DFT results

- CsGe2KSb2 (P3m1, #156), with the lattice vectors of CsKGe2As2: r2SCAN meta-GGA strong optical absorption onset E_onset at 10 μm⁻¹ 2.046 eV, 589 nm reflectivity 37.31 %, index of refraction at 589 nm 4.069, extinction coefficient κ (λ = 589 nm) 0.516, index of refraction at 193 nm 1.036, extinction coefficient κ (λ = 193 nm) 2.020
- HfGeO4 (hafnium germanate) (Cmmm, #65), (100)-plane biaxial strain: -2.4%: r2SCANh strong optical absorption onset E_onset at 10 μm⁻¹ 6.404 eV, 589 nm reflectivity 11.12 %, index of refraction at 589 nm 2.001, extinction coefficient κ (λ = 589 nm) 0.000, index of refraction at 193 nm 2.419, extinction coefficient κ (λ = 193 nm) 0.154
- Ge5Mg2O8Zn (P4mm, #99), external pressure of 2 GPa: B3LYP strong optical absorption onset E_onset at 10 μm⁻¹ 4.183 eV, 589 nm reflectivity 15.73 %, index of refraction at 589 nm 2.315, extinction coefficient κ (λ = 589 nm) 0.000, index of refraction at 193 nm 2.480, extinction coefficient κ (λ = 193 nm) 1.354
- Se6SrW2 (C2/m, #12): HSEsol strong optical absorption onset E_onset at 10 μm⁻¹ 1.235 eV, 589 nm reflectivity 33.00 %, index of refraction at 589 nm 3.128, extinction coefficient κ (λ = 589 nm) 1.279, index of refraction at 193 nm 1.691, extinction coefficient κ (λ = 193 nm) 1.815
- CaCdO6WZn (R3, #146): HSE06 hybrid DFT (remark: doubtful: two programs disagree under PBEsol) strong optical absorption onset E_onset at 10 μm⁻¹ 4.655 eV
- LiNbO3-type zinc metagermanate, -2.4% biaxial strain in (11-20), no Poisson relaxation: r2SCAN meta-GGA strong optical absorption onset E_onset at 10 μm⁻¹ 4.750 eV, 589 nm reflectivity 11.50 %, index of refraction at 589 nm 2.026, extinction coefficient κ (λ = 589 nm) 0.000, index of refraction at 193 nm 2.339, extinction coefficient κ (λ = 193 nm) 0.336
- kesterite copper zinc germanium sulfide (I-4, #82), -3% [110] uniaxial strain: TASK strong optical absorption onset E_onset at 10 μm⁻¹ 2.118 eV, 589 nm reflectivity 27.98 %, index of refraction at 589 nm 3.180, extinction coefficient κ (λ = 589 nm) 0.438, index of refraction at 193 nm 2.424, extinction coefficient κ (λ = 193 nm) 1.162; vs experiment: unstrained Cu2ZnGeS4 (I-4): refractive index = 2.65 (at 886 nm, variable-angle spectroscopic ellipsometry)
- CdZrF6 (cadmium hexafluorozirconate) (Cmme, #67): mBJ strong optical absorption onset E_onset at 10 μm⁻¹ 7.804 eV, 589 nm reflectivity 3.962 %, index of refraction at 589 nm 1.497, extinction coefficient κ (λ = 589 nm) 0.000, index of refraction at 193 nm 1.675, extinction coefficient κ (λ = 193 nm) 0.000